First-principles data

Mg2NbZn3 (P4/mmm, no. 123) / AM05 / theoretical E_gap: 0.0 eV
ScPdSi (Pnma, no. 62) / MS1 / theoretical E_gap: 0.0 eV [measured: band gap = 0 eV (a metal, no gap)]
Y4AsSb3 (Cmmm, no. 65) / HSE06 / theoretical E_gap: 0.0 eV
BaCa8AsP5 (P1, no. 1) / HSE06 / theoretical E_gap: 2.1 eV
GaBNAs (P-6m2, no. 187), at 0.5 GPa / r²SCAN+D3(BJ) (remark: doubtful: two programs disagree under rev-vdW-DF2) / theoretical E_gap: 0.2 eV
Al2BAs3 (I-4m2) / B3LYP / theoretical E_gap: 2.2 eV
Cs2AcLaSeS3 (Pm) / B3PW91 / theoretical E_gap: 3.7 eV
SrCaNI (P6_3mc, no. 186) / evGW0@r²SCAN / theoretical E_gap: 3.3 eV
VInF3 (Pm-3m), -2% biaxial strain in the (111) plane / HSE06 / theoretical E_gap: 2.3 eV
Al3GaP2As2 (Pmm2) / SCAN / theoretical E_gap: 1.7 eV
AgCu3Ga2 (P3m1), on the lattice of AgCu3Al2 / r2SCAN / theoretical E_gap: 0.0 eV
Zn2Cd4SeTe5 (P3m1, no. 156), biaxially strained by +1.5% in the (0001) plane / GLLB-SC / theoretical E_gap: 1.1 eV
Sn2Si5C (Cmm2) / PBEsol+D3 / theoretical E_gap: 0.0 eV
SrGeP2O8 (C2/m) / HSE06 / theoretical E_gap: 6.5 eV
chalcopyrite AgAlS2, biaxially strained by -1.2% in the (001) plane / DD-PBE0 / theoretical E_gap: 3.2 eV [measured: unstrained AgAlS2 (chalcopyrite, I-42d): band gap = 3.13 eV]
spinel CdIn2O4, biaxially strained by -2% in the (110) plane / HSE06 / theoretical E_gap: 2.6 eV